{"formula": "Ti2Ag", "sg": "I4/mmm", "case": "+1.5% biaxial strain in the (001) plane", "xc": "DFT (PBE)", "theoretical band gap [eV]": 0.00}
{"formula": "WTe2", "sg": "R3m", "xc": "r2SCAN+rVV10", "theoretical band gap [eV]": 1.07, "experiment": "WTe2 (1T' monolayer, Pmn21): band gap 0.06 eV (monolayer, film, ARPES)"}
{"formula": "CdSnS2", "sg": "P3m1", "case": "on the lattice of CdZnS2", "xc": "DFT (PBE)", "theoretical band gap [eV]": 0.00}
{"formula": "Al2BP3", "sg": "I-4m2", "xc": "HSE06@PBE", "theoretical band gap [eV]": 1.61}